First-principles data

MACE-MPA-0 (machine-learned potential) gives BaLaCo2O6 (P4/mmm) (+2% biaxial strain in the (001) plane) a strain energy of 3.302 meV per atom and a ⟨σ∥⟩ (tension positive) of 2.112 GPa.
vdW-DF-cx predicts that MoSeTe (P6₃mc, #186) has a hole effective mass mh* harmonically averaged over directions of 1.105 m0.
PBEsol predicts that Co₂PtRu₂Si₁₀ (R3m, #160) has a heat of formation of -0.47 eV/atom.
r2SCAN gives La5Pb3Br (P63/mcm) (on the lattice of La5Pb3Cl) a calculated band gap Eg of 0.00 eV.
In experiments on unstrained SiC (P3m1), the volume is 10.34 Å³/atom (diffraction). EDIP (force field) gives 39R-SiC (R3m) (-3% biaxial strain in the (11-20) plane) a volume of 9.9 Å³/atom.
PBEsol gives Ag₃Bi₂In₃ (Pm, #6) (pressurized to 4.5 GPa) a volume of 22.1 Å³/atom.
SevenNet-l3i5 (machine-learned potential) predicts that Cr₆N₂PdRu (P4/mmm, #123) has a G_Hill of 66.79 GPa, a VRH Young's modulus of 185.2 GPa, a single-crystal elastic constant C11 of 431.4 GPa, a single-crystal elastic constant C12 of 185.4 GPa, a single-crystal elastic constant C13 of 206.3 GPa and a single-crystal elastic constant C33 of 391.6 GPa.
rev-vdW-DF2 predicts that GeS₄Sb₂ (I-4m2, #119) has a heat of formation of -0.28 eV/atom.